Benchmark for Ag7NbS6 (Pc)

Volume. Calculations give 21.26 Å³/atom with r2SCAN meta-GGA and 22.11 Å³/atom with HSE06 hybrid DFT. Experiment gives 20.50 Å³/atom (diffraction).